Simulation summary

Q: What does GGA-PBEsol give for a sheet of WAsBr (both in-plane lattice constants changed by +1%) (remark: doubtful)?
A: The near-Fermi-level density of states (DOS, window half-width ≈ 0.2 eV) is 0.259 states/eV per atom.

Task: estimate the WC result for Sc2Fe17C3 (R-3m) (remark: doubtful: it includes the strain energy of another functional's geometry).
Answer: formation energy per atom -0.09 eV per atom

Task: estimate the PET-OMat-S (machine-learned potential) result for MnFe2PtCo8 (Pmm2).
Answer: modulus of rigidity (Hill average) 78.59 GPa and aggregate Young's modulus Y (VRH) 198.8 GPa

Q: What does GGA-PBE give for Si7C (P3m1) ([11-20] axis strained uniaxially by -0.8%)?
A: The a-axis lattice constant is 3.678 angstrom, the c-axis lattice parameter is 12.23 angstrom, the mass per unit volume is 2.432 g/cm^3, the ⟨d_NN⟩ is 2.186 angstrom, the minimum distance from C to its nearest neighbors is 1.918 angstrom and the distance from carbon to the furthest atom in its first coordination sphere is 1.918 angstrom.

Task: estimate the PBE+D3(BJ) result for MnBi2Se2Te2 (R3m) (-1% biaxial strain in the (0001) plane).
Answer: maximum spin magnetic moment on a single atom 4.197 Bohr magnetons, energy relative to the unstrained structure 1.452 meV per atom and direction-averaged in-plane stress σ_ip (positive for tension) -0.797 GPa

Task: estimate the GGA-PBEsol result for SiSn (Pmma) (-1.6% isotropic strain within the (001) plane) (remark: doubtful).
Answer: lowest zone-center optical phonon frequency (negative if imaginary) 31.95 cm^-1

Task: estimate the GGA-PBE result for alpha-GaN (-1.5% isotropic strain within the (11-20) plane) (remark: without LO-TO splitting).
Answer: highest optical phonon frequency at Γ 680 cm^-1
In the lab, unstrained GaN (P63mc) shows a highest zone-centre phonon of 692 cm⁻¹ (300 K, inelastic x-ray scattering).

Q: What does GGA-PBE give for NiCuAl2 (P4/mmm) ((001) in-plane biaxial strain of +2%, no out-of-plane cell relaxation)?
A: The calculated E_gap is 0.00 eV.

Q: What does PBE+U give for MgMnFeO4 (Pmn21)?
A: The formation energy per atom is -2.12 eV per atom.

Task: estimate the RPBE+U result for a sheet of NiO8Cl2 (+1% biaxial strain in its plane).
Answer: E_vac − E_CBM 4.51 eV

Task: estimate the PBE+D3(BJ) result for ZrVS4 (P-6m2) (-0.5% biaxial strain in the (0001) plane).
Answer: near-Fermi-level density of states (DOS, window half-width ≈ 0.2 eV) 0.324 states/eV per atom, spin polarization near the Fermi level -51.88 %, maximum spin magnetic moment on a single atom 0.716 Bohr magnetons, energy relative to the unstrained structure 0.580 meV per atom and direction-averaged in-plane stress σ_ip (positive for tension) -1.002 GPa

Q: What does HSE03 give for MgGeV2O8 (Amm2)?
A: The calculated E_g (direct) is 1.898 eV.

Q: What does DFT-LDA give for MoSbBr (P-6m2)?
A: The cell volume per atom is 21.4 Å3/atom.

Q: What does SevenNet-l3i5 (machine-learned potential) give for BiTaN2Cl2 (Cmmm)?
A: The cell volume per atom is 18.8 Å3/atom.

Q: What does GGA-PBEsol give for BaPd2P2 (P4/mmm)?
A: The cell volume per atom is 19.9 Å3/atom.

Task: estimate the GGA-PBE result for LiScF4 (R-3m) (remark: without LO-TO splitting).
Answer: highest optical phonon frequency at Γ 490 cm^-1

Q: What does GGA-PBE give for TaTiSe2Te2 (P3m1)?
A: The calculated E_gap is 0.00 eV.

Task: estimate the SCAN result for AgSbSeTe (P3m1) (+1% isotropic strain within the (0001) plane) (remark: doubtful: the gap is so narrow that the bands may be crossed or inverted).
Answer: calculated E_gap 0.11 eV

Q: What does PET-OMat-S (machine-learned potential) give for VTi3Si4 (Pmmm)?
A: The bulk modulus B_0 is 140 GPa.

Q: What does GGA-PBE give for InGaO3 (Cm)?
A: The average electron effective mass is 0.16 m_e.

Task: estimate the GGA-PBE result for NaKCl2 (R-3m).
Answer: lowest zone-center optical phonon frequency (negative if imaginary) 103.0 cm^-1, average high-frequency dielectric constant 2.392, isotropically averaged refractive index n(λ → ∞) 1.547 and signed birefringence (n_ε − n_ω) 0.003

Q: What does PBE+D3 give for AgCuIn2Se2S2 (P-4) (+1.6% biaxial strain in the (100) plane)?
A: The calculated E_gap is 0.00 eV.

Task: estimate the r2SCAN meta-GGA result for Hf2CSi (Pmmn) (at 3 gigapascals).
Answer: cell volume per atom 15.4 Å3/atom

Task: estimate the GGA-PBE result for HfNb2TiC4 (C2/m) (+2.4% isotropic strain within the (001) plane).
Answer: cell volume per atom 11.8 Å3/atom